Calculated properties

* ordered Ge₁.₅Si₁.₅N₄ (P-6, #174), +2% biaxial strain parallel to (0001): DFT-PBE strain energy per atom 12.86 meV per atom, avg. in-plane stress (+ = tension) 8.648 GPa
* ordered Na₀.₅Li₀.₅BiO₃ (R3, #146), at the lattice parameters of NaLiNb₂O₆: MACE-MPA-0 (machine-learned potential) (remark: without LO-TO splitting) highest phonon wavenumber at q = 0 (without LO–TO splitting) 678 cm-1
* YMnAl (P4/nmm, #129), at the lattice parameters of YMnSi: DFT (LDA) magnetic moment 0.75 Bohr magnetons per atom
* ordered Cd₀.₇₅Zn₀.₂₅Se₀.₅Te₀.₅ (P3m1, #156), uniaxial strain ε = -4.5% along [0001]: Stillinger-Weber (force field) strain energy per atom 11.83 meV per atom, tension-positive uniaxial stress -3.039 GPa
* CdSnSe₂ (P-6m2, #187): DFT-PBEsol ΔHf -0.37 eV per atom
* Ta₄GeAlC₂ (P-6m2, #187): DFT-PBE average volume per atom 14.4 Å^3/atom
* 1T-titanium(IV) selenide (P-3m1, #164), at 2 GPa: PBE+D3(BJ) lattice parameter along the a axis 3.446 angstrom, c 5.737 angstrom, crystallographic density Dx 5.793 g cm⁻³, mean NN distance 2.528 angstrom, minimum distance from Ti to its nearest neighbors 2.528 angstrom, maximum distance from Ti to its first-shell neighbors 2.528 angstrom; vs measured: TiSe2 (hexagonal, P-3m1) at ambient pressure: density 5.26 g/cm³; TiSe2 (trigonal C6, P-3m1) at ambient pressure: a = 3.548, c = 5.988 Å (298 K)
* TaNbC (P-3m1), -0.75% biaxial strain in the (11-20) plane: PET-OMat-S (machine-learned potential) average volume per atom 14.0 Å^3/atom
* Pb₃HfZr₂O₉ (Cmmm, #65): DFT-PBE (remark: doubtful) effective mass of electrons 0.30 mₑ
* GaAl₂P₃ (C222, #21), -2% biaxial strain parallel to (010): PET-MAD-S 1.6+D3(BJ) (machine-learned potential) strain energy per atom 6.663 meV per atom, avg. in-plane stress (+ = tension) -2.734 GPa
* ordered MgSn₀.₅Si₀.₅O₃ (Cc, #9): DFT-PBEsol effective mass of electrons 0.39 mₑ
* WSTe (R3m, #160), -0.5% biaxial strain parallel to (0001): PBE+D3(BJ) lattice parameter along the a axis 3.310 angstrom, c 19.37 angstrom, crystallographic density Dx 9.312 g cm⁻³, mean NN distance 2.520 angstrom, minimum distance from S to its nearest neighbors 2.422 angstrom, maximum distance from S to its first-shell neighbors 2.422 angstrom
* ordered W₀.₅Mo₀.₅Te₀.₅Se₁.₅ (P1, #1): HSE06@PBE calculated direct gap Eg,dir 1.534 eV
* SnGe₂STe₂ (Cm, #8), uniaxial strain ε = -1% along [010]: HSE06@PBE calculated band gap 0.85 eV
* cubic dimagnesium stannide: DFT-PBEsol ΔHf -0.22 eV per atom; vs measured: formation enthalpy -18.3 kcal/mol (298 K)
* niobium disulphide (P-3m1, #164), +2% biaxial strain parallel to (0001): GFN1-xTB (tight binding) (remark: without LO-TO splitting) highest phonon wavenumber at q = 0 (without LO–TO splitting) 340 cm-1; vs measured: unstrained NbS2 (3-layer polytype, R3m): highest zone-centre phonon 450 cm⁻¹ (Raman spectroscopy)